Calculated properties

compound, symmetry, case, theory, electron affinity [eV], experiment
HgZnSeTe (11-20), #156, 6.5 Å thin film, DFT (r2SCAN), 4.08, -
Na2SeO4 (010), #70, 7.8 Å thin film, vdW-DF-cx, 3.33, -
SiGeN2O, P21, "(100) surface, 14.5 Å film", HSE06@PBE, 3.51, -
zinc-blende InP (110), -, 12.6 Å thin film, RPBE+D3(BJ), 4.16, "electron affinity = 4.4 eV ((110) face, derived from the photoelectric threshold)"
alpha-quartz SiO2, P3221, "(0001) surface, 7.4 Å film", DFT (PBEsol), 4.99, "SiO2 (amorphous): electron affinity = 0.9 eV (300 K, approximate)"
YSc2N3 (010), #71, 4.6 Å thin film, DFT (LDA), 2.77, -
Cd2SSe (100), #31, 8.3 Å thin film, HSE06@PBE, 3.89, -
Li3AlGa2S3Se3, Cm, "(010) surface, 11.0 Å film", DFT (r2SCAN), 3.48, -